Computed values

According to HSE06, the (010) surface of BaCaZnAs2 (Cmc21) (8.5 Å film) has a surface energy of 0.66 J/m².

According to HSE06, a manganese dopant on a lithium site (site 2 of 2) in orthorhombic Cs2Li3GaO4 (Ibam, orthorhombic) (1 out of 12) (remark: doubtful: it includes the strain energy of another functional's geometry) has a substitution energy of 3.11 eV.

At the r²SCAN level, a neutral missing calcium atom (4-fold site) in orthorhombic Ca5NbN4F2 (Amm2, orthorhombic) (36-atom simulation cell) shows a density of states within about 0.4 eV of the Fermi level of 0.082 states/eV per atom.

According to MS0, a gold dopant on a platinum site (site 7 of 7) in monoclinic Pt7NiSi8 (Pm, monoclinic) (1 out of 14) has a density of states within about 0.4 eV of the Fermi level of 0.277 states/eV per atom.

According to BEEF-vdW, a neutral Sb vacancy in USbTe (P4/nmm) (24-atom cell) has a density of states within about 0.4 eV of the Fermi level of 1.439 states/eV per atom, a spin polarisation near the Fermi level of 88.63 % and a largest spin moment on one atom of 2.677 μB.

At the r2SCAN+rVV10 level, a neutral missing lead atom in monoclinic K2PbSeTe (P21/m, monoclinic) (pure-element reservoirs, 40-atom supercell) shows a formation energy of 2.72 eV.

At the HSE06 level, a neutral Li interstitial in Ba2ZrSnO6 (Fm-3m) (40-atom cell) shows a calculated widest gap near the Fermi level of 5.519 eV and a calculated gap between filled and empty levels of 0.000 eV. As measured, undoped BaZr0.5Sn0.5O3 (alloy, Pm-3m) has a band gap of 4.2 eV (UV-vis diffuse reflectance at room temperature).

According to HSE06, the (001) surface of Ca4O3F2 (C2/m) (14.3 Å film) has an electron affinity of 0.92 eV.

At the Stillinger-Weber (force field) level, monoclinic Cd2Zn4STeSe4 (Cm, monoclinic) shows a transverse speed of sound in a polycrystal of 2.526 km/s and an elastic Debye temperature of 287.2 K.

At the GGA-PBEsol level, an iron dopant on a tin site in hexagonal Ti2Sn (P63/mmc, hexagonal) (1 out of 12) shows a substitution energy of 0.77 eV.

At the GGA-PBEsol level, tetragonal CaScSe2 (P4/nmm, tetragonal) shows an elastic constant C33 of 155.3 GPa, an elastic constant C44 of 28.43 GPa, a Poisson's ratio (Hill average) of 0.242, a longitudinal speed of sound in a polycrystal of 5.197 km/s, a transverse speed of sound in a polycrystal of 3.030 km/s and an elastic Debye temperature of 356.4 K.

At the HSEsol level, the (110) surface of TaCo8 (I4/mmm) (10.6 Å film) shows a calculated band gap of 0.00 eV.